DFT results

413 MAX phase AlTi4N3, +1.5% strain applied along the [0001] axis by PET-MAD-S 1.6+D3(BJ) (machine-learned potential) => volume 11 Å³ per atom [lab value: unstrained AlTi4N3 (P63/mmc): volume 11.33 Å³/atom (diffraction)]
GaAl2Sb2As (P3m1) by PBE+D3(BJ) => volume 27 Å³ per atom
NiFeReTi (P4mm) by MACE-MPA-0 (machine-learned potential) => volume 13 Å³ per atom
Ni3O4 (Fd-3m) by PET-OMat-S (machine-learned potential) => volume 10 Å³ per atom
scheelite-type barium tungsten oxide (I41/a) by r²SCAN => volume 17 Å³ per atom
tantalum(V) oxide (I4/mmm), P = 2.5 GPa by MACE-MPA-0 (machine-learned potential) => volume 19 Å³ per atom [lab value: Ta2O5 (Pmmm) at ambient pressure: volume 12.73 Å³/atom (diffraction)]
PdTaGe (P4/nmm) by PBEsol => volume 16 Å³ per atom
NbTa3O10 (Pm), (001) in-plane biaxial strain of +3.6% by LDA => volume 18 Å³ per atom
Ge3Si3N8 (P-6), (0001) in-plane biaxial strain of +0.75% by PBE => volume 12 Å³ per atom
Mn21Al2B6 (Fm-3m) by PBE => volume 10 Å³ per atom
Tl3CeF6 (Fm-3m), at 1 GPa by PBEsol => volume 22 Å³ per atom
AgYTe2 (P-421m) by PBEsol => volume 28 Å³ per atom
AgInSn2 (P-6m2) by PBEsol => volume 25 Å³ per atom
InGa6AlN8 (Pm) by PBEsol => volume 12 Å³ per atom
PtAg3 (Pm-3m) by SevenNet-0 (machine-learned potential) => volume 17 Å³ per atom
BaNa4N2 (I41/amd) by PBE => volume 22 Å³ per atom
ZnCa2O3 (P-6m2) by r²SCAN => volume 15 Å³ per atom
elemental selenium (Pm-3m) by PET-OMAD-S (machine-learned potential) => volume 22 Å³ per atom [lab value: Se (P21/c): volume 28.47 Å³/atom (173 K, diffraction)]
AgAu (Pm-3m) by MS2 => volume 17 Å³ per atom
calcite-type ferric borate (R-3c), non-spin-polarized by PBEsol => volume 8 Å³ per atom [lab value: FeBO3 (R-3c): volume 8.95 Å³/atom (diffraction)]
Al8Mn4Lu (I4/mmm) by MACE-MPA-0 (machine-learned potential) => volume 15 Å³ per atom
Mn5O8 (C2/m), -1.2% strain applied along the [010] axis by PBEsol (remark: doubtful: this method may have relaxed the cell to another structure than the given one) => volume 10 Å³ per atom [lab value: unstrained Mn5O8 (C2/m): volume 10.42 Å³/atom (diffraction)]
MoW2Si6 (C222), (001) in-plane biaxial strain of +2% by PBEsol => volume 14 Å³ per atom
hcp copper (P63/mmc), (11-20) in-plane biaxial strain of +2% by LDA => volume 11 Å³ per atom [lab value: unstrained Cu (Fm-3m): volume 11.81 Å³/atom (diffraction)]